DFT results

Within DFT-PBE, trigonal ordered W0.5Mo0.5N (P-3m1) ((0001) biaxial strain, ε = -2%) (remark: doubtful) is found to have an energy relative to the unstrained structure of 18.29 meV per atom. Within AM05, Fe3CoB4 (Imm2) (+1% uniaxial strain along [100]) is found to have a net magnetization of 0.54 Bohr magnetons per atom. Within PBE+D3(BJ), monoclinic InS (C2/m) is found to have a calculated bandgap of 0.78 eV. Experiment gives InS (β, orthorhombic, Pnnm) a band gap of 2.07 eV (indirect). layered Li2MnO3 (C2/m) was studied in DFT (LDA) (remark: doubtful), where its hole effective mass (harmonic mean over directions) equals 3.405 mₑ. MnCoTe2 (P-3m1) was studied in RPBE (remark: without LO-TO splitting), where its maximum zone-center phonon frequency (no LO-TO splitting) equals 158 1/cm. macedonite (O3PbTi) ((001) biaxial strain, ε = -2.4%) was studied in DFT-HSE06, where its calculated minimum direct band gap equals 3.856 eV. Within PET-MAD-S 1.6+D3(BJ) (machine-learned potential), wurtzite GaN (P63mc) (-1.5% uniaxial strain along [0001]) is found to have an atomic volume of 11.2 Å^3/atom. As measured, unstrained GaN (P63mc) has a volume of 11.52 Å³/atom (diffraction). beta-quartz O2Si ((0001) biaxial strain, ε = -2.4%) was studied in DFT-PBEsol, where its direction-averaged in-plane stress σ_ip (positive for tension) equals -3.361 GPa. rhombohedral ordered YPtP0.5Sb0.5 (R3m) was studied in DFT-PBE (remark: without LO-TO splitting), where its maximum zone-center phonon frequency (no LO-TO splitting) equals 211 1/cm. Within PBE+D3(BJ), hexagonal ordered In0.5Ga0.5S (P-6m2) (uniaxial strain ∥ [0001]: -3.6%, transverse dimensions constant) is found to have an energy relative to the unstrained structure of 4.852 meV per atom and an axial stress under uniaxial loading (tensile positive) of -1.830 GPa. Within DFT-PBEsol, trigonal AlGaInSb3 (P3m1) is found to have a C44 of 22.70 GPa, a Poisson's ratio (Hill) of 0.279, a Vickers hardness predicted by an empirical model of 3.797 GPa, a speed of sound (longitudinal, polycrystalline) of 3.981 km s⁻¹, a transverse acoustic velocity v_T in polycrystalline form of 2.204 km s⁻¹ and a Debye temperature (elastic) of 233.1 K. rhombohedral ordered YSc0.5In0.5N2 (R-3m) was studied in DFT-r2SCAN (remark: doubtful: it includes the strain energy of another functional's geometry), where its formation energy from the elements equals -1.47 eV per atom.